Relaxed structures from a DFT study of Mo on Li's site in LiNbO3 (R3c)

They can include metastable forms and reference structures, such as a clean host or a free molecule. Learned potentials proposed many of the starting structures, and made any amorphous part.

A periodic cell (Li15MoNb16O48, charge +1), relaxed in DD-RSH-CAM with forces of up to 0.12 eV/Å left:
80
Lattice="-5.1376 -8.8986 0 -10.2753 0 0 -5.1376 -2.9662 -9.2559" pbc="T T T"
Li -15.359 -11.819 -9.229
Li -7.714 -7.411 -9.243
Mo -10.455 -11.765 -9.008
Nb -12.689 -10.393 -8.651
Nb -17.914 -10.346 -8.576
Nb -15.42 -6.004 -8.559
Nb -10.277 -5.935 -8.543
O -14.464 -10.697 -7.655
O -9.394 -10.561 -7.713
O -17.372 -8.852 -7.663
O -12.178 -8.907 -7.677
O -14.403 -7.23 -7.66
O -9.251 -7.21 -7.662
O -11.906 -6.205 -7.69
O -6.751 -6.163 -7.661
O -14.803 -4.376 -7.716
O -11.869 -2.748 -7.666
O -9.688 -4.438 -7.645
O -6.738 -2.909 -7.528
Li -12.798 -4.441 -6.966
Li -15.358 -8.944 -6.948
Li -10.254 -8.859 -6.946
Li -7.743 -4.515 -6.926
Nb -10.181 -2.871 -6.293
Nb -12.824 -7.427 -6.232
Nb -7.709 -7.403 -6.203
Nb -5.164 -2.984 -6.123
O -16.013 -10.317 -5.366
O -13.843 -8.711 -5.372
O -16.36 -7.631 -5.351
O -13.431 -5.911 -5.376
O -11.301 -4.237 -5.359
O -10.901 -10.357 -5.291
O -8.718 -8.696 -5.345
O -11.2 -7.658 -5.342
O -8.313 -5.874 -5.343
O -13.777 -3.175 -5.341
O -8.647 -3.202 -5.316
O -6.104 -4.293 -5.248
Li -17.957 -10.349 -4.677
Li -15.343 -5.947 -4.671
Li -10.253 -5.894 -4.708
Li -7.716 -1.48 -4.615
Nb -12.71 -4.417 -3.99
Nb -15.41 -8.887 -3.921
Nb -10.295 -8.861 -3.901
Nb -7.712 -4.442 -3.883
O -6.759 -9.129 -3.057
O -14.782 -7.362 -3.078
O -4.17 -4.687 -3.08
O -11.898 -9.096 -3.006
O -9.655 -7.366 -3.01
O -11.818 -5.728 -3.039
O -6.72 -5.721 -3.013
O -9.34 -4.676 -3.002
O -12.212 -2.922 -3.019
O -7.117 -2.903 -3.009
O -9.263 -1.276 -3.042
O -4.134 -1.281 -3.033
Li -12.861 -7.403 -2.362
Li -7.64 -7.407 -2.368
Li -10.252 -2.958 -2.365
Li -5.15 -2.925 -2.362
Nb -5.027 -5.801 -1.72
Nb -10.251 -5.923 -1.609
Nb -7.725 -1.481 -1.595
Nb -2.634 -1.47 -1.648
O -6.116 -7.22 -0.861
O -8.34 -8.848 -0.759
O -5.734 -4.387 -0.754
O -13.597 -8.846 -0.714
O -11.317 -7.219 -0.719
O -8.688 -6.152 -0.686
O -13.768 -6.122 -0.744
O -10.891 -4.382 -0.713
O -8.741 -2.763 -0.73
O -3.598 -2.756 -0.738
O -6.127 -1.679 -0.698
O -11.251 -1.623 -0.686
Li -7.665 -4.461 -0.014
